How well do first-principles methods describe 2H-WS2?

Lattice constant a. Calculations give 3.169 Å with r2SCAN+D3(BJ), 3.144 Å with HSE06+D3, 3.17 Å with r2SCAN+rVV10, 3.214 Å with rVV10 and 3.17 Å with rev-vdW-DF2. Measurements give 3.18 Å (tungstenite), 3.15 Å (2H) and 3.153 Å (2H).

Band gap. Calculations give 2.24 eV with PBE0, 1.33 eV with TASK, 1.00 eV with DFT (PBE), 5.39 eV with LC-ωPBE, 1.56 eV with GW (G0W0 from r2SCAN), 1.18 eV with r2SCAN+D4, 1.46 eV with GW (G0W0 from LDA), 1.01 eV with revTPSS, 1.47 eV with GW (G0W0 from PBE), 1.57 eV with HSE06 hybrid DFT, 1.12 eV with r2SCAN meta-GGA, 0.95 eV with DFT (PBEsol), 0.97 eV with LDA+SOC and 1.44 eV with GW (G0W0 from PBEsol). Experiment gives 1.35 eV (indirect) and 1.49 eV (scanning tunnelling spectroscopy).

Bulk modulus. Calculations give 59.67 GPa with rev-vdW-DF2, 44 GPa with r2SCAN meta-GGA, 60.4 GPa with optB88-vdW, 59.24 GPa with optB86b-vdW, 60.05 GPa with rVV10, 50.66 GPa with vdW-DF2, 63.31 GPa with GFN1-xTB (tight binding), 62.95 GPa with vdW-DF-cx, 73.37 GPa with DFT-LDA, 60.43 GPa with r2SCAN+rVV10 and 58 GPa with r2SCAN+D4. In the lab it is 61 GPa.